DFT results

NiFeRh$_{2}$Zr$_{8}$ [P42$_{1}$2, no. 90]
functional: DFT (PBEsol)
calculated band gap E$_{g}$: 0.00 eV

AgIrHf [Cmcm, no. 63]
functional: hybrid DFT (HSE06)
calculated band gap E$_{g}$: 0.00 eV

Ta4SnC2Se [P-6m2], +3% uniaxial strain along [1-100]
functional: AM05
calculated band gap E$_{g}$: 0.00 eV

MnTl$_{2}$F$_{6}$ [P$\bar{3}$m1, no. 164]
functional: AM05
calculated band gap E$_{g}$: 1.97 eV

Al$_{3}$Cu$_{3}$Ni$_{3}$NbTi$_{2}$ [Imm2, no. 44], at 20 GPa
functional: optPBE-vdW
calculated band gap E$_{g}$: 0.00 eV

Sn$_{3}$Au$_{3}$CoIn$_{2}$ [P3m1, no. 156]
functional: DFT (r2SCAN)
remark: not the ground state
calculated band gap E$_{g}$: 0.00 eV

ordered Sr$_{0.5}$Ca$_{0.5}$O [P$\bar{3}$m1, no. 164], P-3m1 order with 25% unlike pairs
functional: DFT (LDA)
calculated band gap E$_{g}$: 2.94 eV

h-BN [P6$_{3}$/mmc, no. 194], -3.6% uniaxial strain along [1-100]
functional: HSE06@PBE
calculated band gap E$_{g}$: 4.88 eV
measured: unstrained BN (hexagonal, P63/mmc): band gap 6.4 eV (approximate)

VPdAu [Pmmm], +1% uniaxial strain along [001]
functional: DFT (r2SCAN)
calculated band gap E$_{g}$: 0.00 eV

Pt$_{2}$SnO$_{6}$ [C2/m, no. 12]
functional: HSE06+D3
calculated band gap E$_{g}$: 3.28 eV

Ta$_{8}$Si [I4/mmm, no. 139]
functional: HSE12
calculated band gap E$_{g}$: 0.00 eV

CsTaCl3 [P63/mmc]
functional: hybrid DFT (HSE06)
calculated band gap E$_{g}$: 0.00 eV

ZrHfSe$_{2}$Te$_{2}$ [P$\bar{3}$m1, no. 164], +1% biaxial strain in the (0001) plane, other dimensions held
functional: vdW-DF-cx
calculated band gap E$_{g}$: 0.00 eV

CaCrF5 [Immm]
functional: LDA+U
calculated band gap E$_{g}$: 2.94 eV

CoFeVTi [F$\bar{4}$3m, no. 216], +0.8% biaxial strain in the (001) plane
functional: DFT (r2SCAN)
remark: doubtful
calculated band gap E$_{g}$: 0.00 eV

C$_{22}$H$_{14}$N$_{2}$ [P2$_{1}$/c, no. 14], at 3 GPa
functional: HISS
calculated band gap E$_{g}$: 2.80 eV

Mg$_{2}$Ge$_{2}$P$_{3}$As [Pm, no. 6]
functional: DFT (r2SCAN)
calculated band gap E$_{g}$: 0.00 eV

VMo$_{3}$Te$_{8}$ [Pmm2, no. 25]
functional: r²SCAN+rVV10
calculated band gap E$_{g}$: 0.00 eV

CuRh$_{8}$ [I4/mmm, no. 139], at 4 GPa
functional: MS2
calculated band gap E$_{g}$: 0.00 eV

cubic perovskite SnSrO$_{3}$, -1.5% biaxial strain in the (111) plane
functional: GLLB-SC
calculated band gap E$_{g}$: 3.91 eV
measured: unstrained SnSrO3 (Pnma): band gap 4.16 eV

PtHfGe [Pnma, no. 62], +1.5% biaxial strain in the (010) plane, other dimensions held
functional: optB88-vdW
calculated band gap E$_{g}$: 0.00 eV

palmierite-type Nb$_{2}$Ba$_{3}$O$_{8}$ [R$\bar{3}$m, no. 166], -0.5% biaxial strain in the (0001) plane
functional: hybrid DFT (HSE06)
calculated band gap E$_{g}$: 6.17 eV

MoV$_{2}$Ge$_{2}$ [P4/mbm, no. 127], +2% biaxial strain in the (110) plane, other dimensions held
functional: hybrid DFT (HSE06)
calculated band gap E$_{g}$: 0.00 eV

C$_{16}$H$_{4}$Cl$_{4}$N$_{4}$ [P$\bar{1}$, no. 2], -0.5% biaxial strain in the (001) plane
functional: HSE06+D3(BJ)
calculated band gap E$_{g}$: 2.33 eV

AsS [Fm-3m], at 4.5 GPa
functional: r²SCAN+D3(BJ)
calculated band gap E$_{g}$: 0.00 eV
measured: AsS (P21/c) at ambient pressure: band gap 2.4 eV (single crystal, photoconductivity threshold)

Au$_{2}$NiPd$_{3}$ [P4/mmm, no. 123], spins ferromagnetic
functional: WC
calculated band gap E$_{g}$: 0.00 eV

delta-Pd2Al3 [P-3m1], +2.25% shear strain between [0001] and [11-20]
functional: revTPSS
calculated band gap E$_{g}$: 0.00 eV

ordered Hf$_{0.5}$Zr$_{0.5}$O$_{2}$ [I4$_{1}$/a, no. 88], -1% biaxial strain in the (001) plane
functional: HSE06@PBE
calculated band gap E$_{g}$: 6.33 eV

ZnTe [P6$_{4}$22, no. 181], -3% biaxial strain in the (10-10) plane
functional: DFT (r2SCAN)
calculated band gap E$_{g}$: 0.92 eV
measured: unstrained ZnTe (F-43m): band gap 2.39 eV (2 K)

Sn$_{2}$Cu$_{3}$Pd$_{4}$ [C2/m, no. 12], -1% biaxial strain in the (100) plane
functional: BLYP
calculated band gap E$_{g}$: 0.00 eV

CF$_{4}$ [C2/c, no. 15], at 8 GPa
functional: r²SCAN+D3(BJ)-ATM
calculated band gap E$_{g}$: 11.44 eV

TaMo2Se2Te4 [P3m1]
functional: hybrid DFT (HSE06)
calculated band gap E$_{g}$: 0.00 eV